crystal & symmetry & system & functional & result & experimental value \\
\hline
YScN2 & C2 & -2% biaxial strain in the (010) plane & r²SCAN & cell parameter a 5.663 angstrom; lattice parameter b 10.11 angstrom; lattice parameter c 5.659 angstrom; ρ 5.287 g/cm^3; average distance from each atom to its closest neighbor 2.275 angstrom; shortest center-to-vertex distance in the Y coordination polyhedron 2.310 angstrom & - \\
cesium tetrafluoromanganate(II) & I4/mmm & - & r²SCAN & cell parameter a 4.336 angstrom; lattice parameter c 14.66 angstrom; ρ 4.782 g/cm^3; average distance from each atom to its closest neighbor 2.391 angstrom & a = 4.31, c = 14.63 Å (tetragonal, high-temperature form, X-ray powder diffraction) \\
Ba$_4$PBiS & I4mm & 1 GPa & r²SCAN & cell parameter a 5.663 angstrom; lattice parameter c 17.60 angstrom; ρ 4.832 g/cm^3; average distance from each atom to its closest neighbor 3.078 angstrom; average distance from the Ba site to its 2 nearest neighbors 3.057 angstrom & - \\
Ir$_2$Ta & Cmmm & -1.5% [100] uniaxial strain & r²SCAN & cell parameter a 3.873 angstrom; lattice parameter b 12.12 angstrom; lattice parameter c 3.890 angstrom; ρ 20.57 g/cm^3; average distance from each atom to its closest neighbor 2.724 angstrom; shortest center-to-vertex distance in the Ir coordination polyhedron 2.711 angstrom & - \\
MoWS$_2$Te$_2$ & P$\bar{3}$m1 & - & r2SCAN+D3(BJ) & cell parameter a 3.331 angstrom; lattice parameter c 26.67 angstrom; ρ 7.766 g/cm^3; average distance from each atom to its closest neighbor 2.566 angstrom & - \\
CoTi2S4 & C2/m & at 2 GPa & r²SCAN & cell parameter a 12.40 angstrom; lattice parameter b 3.347 angstrom; lattice parameter c 5.794 angstrom; ρ 4.396 g/cm^3; average distance from each atom to its closest neighbor 2.325 angstrom; shortest center-to-vertex distance in the Ti coordination polyhedron 2.392 angstrom & CoTi2S4 (C2/m): b = 3.404 Å (neutron powder diffraction, on the paper's own axes) \\
Cu$_2$USr$_2$S$_5$ & C2/m & - & GGA-PBEsol & cell parameter a 12.89 angstrom; lattice parameter b 3.902 angstrom; lattice parameter c 9.166 angstrom; ρ 5.636 g/cm^3; average distance from each atom to its closest neighbor 2.454 angstrom; ∠(a, c) of the conventional cell 116.4 deg & - \\
CoNi$_6$Si$_7$ & P4/mmm & - & r²SCAN & cell parameter a 2.773 angstrom; lattice parameter c 19.77 angstrom; ρ 6.639 g/cm^3; average distance from each atom to its closest neighbor 2.403 angstrom; shortest center-to-vertex distance in the Ni coordination polyhedron 2.395 angstrom; first-shell Ni bond distance (max.) 2.439 angstrom & - \\